DFT results

| Formula | Symmetry | System | experiment | Theory | Remark | Result |
|---|---|---|---|---|---|---|
| Ca2O6RuSn | I4/m, #87 | - | - | MACE-MPA-0 (machine-learned potential) | not the ground state; without LO-TO splitting | highest-frequency Γ mode without LO–TO splitting 710 cm^-1 |
| K$_3$FeF$_6$ | Fm$\bar{3}$m | - | - | PBE+U | - | net magnetization 0.5 μ_B/atom |
| Ti$_2$SSe$_3$ | P3m1 | - | - | PBE+D3(BJ) | without LO-TO splitting | highest-frequency Γ mode without LO–TO splitting 361 cm^-1 |
| GeSi2 | Cm | - | - | GFN1-xTB (tight binding) | - | V/N 23 Å3/atom |
| orthorhombic PVO$_4$ | Cmcm | spins ferromagnetic | PVO4 (Cmcm): ordered moment 0.8 μB (for V, at 2 K, by neutron diffraction, on a powder) | LDA | - | electronic density of states near the Fermi level (within about 0.4 eV) 0.489 states/eV per atom; electron spin polarization in an energy window around E$_F$ 99.42 %; largest local magnetic moment (spin contribution) 1.804 Bohr magnetons |
| SnSiO4 | P2 | - | - | BLYP | - | theoretical E$_g$^dir 2.125 eV |
| Sc$_2$Se$_3$ (scandium(III) selenide) | Pnma | +2% biaxial strain in the (100) plane, other dimensions held | unstrained Sc2Se3 (Fddd): band gap 2.13 eV | PBE0 | - | theoretical E$_g$^dir 1.837 eV |
| AgCu$_2$AuSn$_2$ | I4mm | - | - | RPBE | - | electronic density of states near the Fermi level (within about 0.2 eV) 0.315 states/eV per atom |
| Ni (nickel) | I4/mmm | at 8 GPa | Ni (Fm-3m) at ambient pressure: volume 10.94 Å³/atom (293 K, diffraction) | MACE-MPA-0 (machine-learned potential) | - | V/N 11 Å3/atom |
| BaCu$_2$SnSe$_4$ (copper barium tin selenide) | Ama2 | -3% biaxial strain in the (001) plane | - | PBE | - | maximum distance from Sn to its first-shell neighbors 2.592 Å; ε$_{zz}$ (z normal to the (001) plane) 1.961 % |
| InAl$_4$Sb$_5$ | R3m | at 1 GPa | - | vdW-DF2 | - | electron effective mass 0.07 m_e |
| MgZn$_5$Se$_3$Te$_3$ | P3m1 | +3.38% shear strain between [11-20] and [0001] | - | CHGNet 0.3.0 (machine-learned potential) | - | total energy per atom referenced to zero strain 0.546 meV/atom; shear stress τ 0.221 GPa |